crystal; symmetry; case; method; remark; result; measured
AlBN2; Pm, no. 6; +2% uniaxial strain parallel to [100]; DFT-LDA; -; volume 9.2 Å³/atom; -
ordered Hf0.2Zr0.8; Immm, no. 71; ε_biax = -2% in the (010) plane; PET-MAD-S 1.6 (machine-learned potential); -; lowest optical phonon at the zone centre (negative if imaginary) 69.01 cm⁻¹; -
ordered MgSe0.4Te0.6; I-4m2, no. 119; under uniaxial strain of +1.6% in the [001] direction, other dimensions fixed; r2SCAN meta-GGA; without LO-TO splitting; top optical phonon 300 cm-1; -
KPbIrH6; F-43m; -; HSE06 hybrid DFT; without LO-TO splitting; top optical phonon 2033 cm-1; -
Mg4HgSeTe4; Imm2, no. 44; -; DFT-LDA; doubtful: it includes the strain energy of another functional's geometry; energy of formation -0.73 eV/atom; -
PtIrAl2; Fm-3m, no. 225; -; DFT-LDA; -; volume 13.6 Å³/atom; -
RbZnP; P63/mmc; -; PET-OMat-S (machine-learned potential); -; "elastic constant C44 12.57 GPa; Poisson's ratio (Hill average) 0.232; longitudinal speed of sound in a polycrystal 4.165 km/s; transverse speed of sound in a polycrystal 2.459 km/s; elastic Debye temperature 270.4 K"; -
Ba2Ag2Bi2SeS5; Pm, no. 6; -; MS2; doubtful: it includes the strain energy of another functional's geometry; energy of formation -0.94 eV/atom; -
3R-TaSe2; R3m; at 2 GPa; r2SCAN+D3(BJ); -; volume 21.2 Å³/atom; TaSe2 (P63/mmc) at ambient pressure: volume 21.75 Å³/atom (diffraction)
LaSrPdAg; Amm2, no. 38; -; GGA-PBEsol; without LO-TO splitting; top optical phonon 154 cm-1; -
GaAl3Sb3As; Pmm2, no. 25; ε_biax = +1.5% in the (100) plane; r2SCAN meta-GGA; -; "energy relative to the unstrained cell 4.853 meV/atom; mean in-plane stress, positive in tension 1.845 GPa"; -
RbAlTe2; I4/mcm, no. 140; lattice fixed to that of KAlTe2; SG4; -; calculated band gap 1.66 eV; -
TiInSi; Cmcm, no. 63; -; PET-OMAD-S (machine-learned potential); -; "shear modulus (Hill average) 53.61 GPa; Young's modulus (Hill average) 137.9 GPa; Poisson's ratio (Hill average) 0.286; longitudinal speed of sound in a polycrystal 5.375 km/s; transverse speed of sound in a polycrystal 2.942 km/s; elastic Debye temperature 379.5 K"; -
Au2InAlS2Se2; C2, no. 5; -; GGA-PBEsol; -; "hole mass (harmonic mean over directions) 1.034 m_e; shear modulus (Hill average) 10.14 GPa; Young's modulus (Hill average) 28.06 GPa; Poisson's ratio (Hill average) 0.384; longitudinal speed of sound in a polycrystal 2.852 km/s"; -
AgGaSeTe; I212121, no. 24; -; PET-OMAD-S (machine-learned potential); -; lowest optical phonon at the zone centre (negative if imaginary) 19.23 cm⁻¹; -
TiSiC2; P-4m2; at 10 GPa; TPSSh; -; calculated band gap 1.20 eV; -
NaGaSTe; Cc, no. 9; -; r2SCAN meta-GGA; -; static permittivity 9.5; -
ordered SiSe1.5S0.5; P21, no. 4; -; SCAN+rVV10; -; energy of formation -0.56 eV/atom; -
Y4N3; Pm-3m, no. 221; -; GGA-PBEsol; -; "electron-phonon coupling constant λ 0.297; electrons' mean free path at 300 K 6.885 nm"; -
LiHg2BSe4; I-4; -1.5% biaxial strain in the (001) plane; r2SCAN meta-GGA; -; lowest optical phonon at the zone centre (negative if imaginary) 27.69 cm⁻¹; -
Ba2Sc2O5; C2/m, no. 12; -; HSE06 hybrid DFT; -; "calculated smallest direct gap 5.479 eV; hole mass (harmonic mean over directions) 2.390 m_e"; -
TiAu4; I4/m, no. 87; -; DFT-LDA; -; volume 16.2 Å³/atom; -
Cd3Zn2SSe4; R3m, no. 160; -; LDA+U; -; mean electron mass 0.08 m_e; -
HoCo3B2; P6/mmm; -; SevenNet-l3i5 (machine-learned potential); -; volume 10.8 Å³/atom; volume 10.99 Å³/atom (diffraction)
HfTi3Mo2Pt2; I4mm; +2.4% biaxial strain in the (110) plane, other dimensions held; PET-OMat-S (machine-learned potential); -; "energy relative to the unstrained cell 21.04 meV/atom; mean in-plane stress, positive in tension 8.128 GPa"; -
ScCo2Zr; Fm-3m, no. 225; -; r2SCAN meta-GGA; -; energy of formation -0.38 eV/atom; -
CaO2; Pna21, no. 33; ε_biax = -3% in the (001) plane; r2SCAN meta-GGA; -; "longest distance from Ca to its first shell of neighbours 2.468 Å; strain normal to the (001) plane 2.969 %"; -
Ti2Pt2Au2InAl; P-4m2; -; r2SCAN meta-GGA; -; volume 16.6 Å³/atom; -
ZrWCoSi2; I-4m2, no. 119; under biaxial strain of +3% in the (110) plane, other dimensions fixed; SevenNet-l3i5 (machine-learned potential); without LO-TO splitting; top optical phonon 432 cm-1; -
AgCuGa2Se4; I-4, no. 82; under 6 GPa; mTASK; -; calculated smallest direct gap 1.442 eV; -
Sr4AlGa3O10; Fmm2, no. 42; -; GGA-PBEsol; -; "shear modulus (Hill average) 52.14 GPa; Young's modulus (Hill average) 136.8 GPa; Poisson's ratio (Hill average) 0.312; longitudinal speed of sound in a polycrystal 6.037 km/s; transverse speed of sound in a polycrystal 3.155 km/s"; -
D019 Ni3Sn; -; -1.2% uniaxial strain parallel to [1-100]; GGA-PBEsol; -; volume 12.4 Å³/atom; unstrained Ni3Sn (P63/mmc): volume 12.89 Å³/atom (diffraction)